First-principles data

| crystal | symmetry | system | functional | volume [A^3/atom] | experiment |
|---|---|---|---|---|---|
| monoclinic Sn₃Ge₂Si | Cm | - | r²SCAN | 28 | - |
| MgZnO2 | R3m | at 6 GPa | rigid-ion Morse (force field) | 11 | - |
| orthorhombic ScInGaN₃ | Imm2 | biaxially strained by +2.4% in the (001) plane | optB88-vdW | 14 | - |
| Ta | Im-3m | - | GGA-PBEsol | 18 | volume = 18.01 Å³/atom (diffraction) |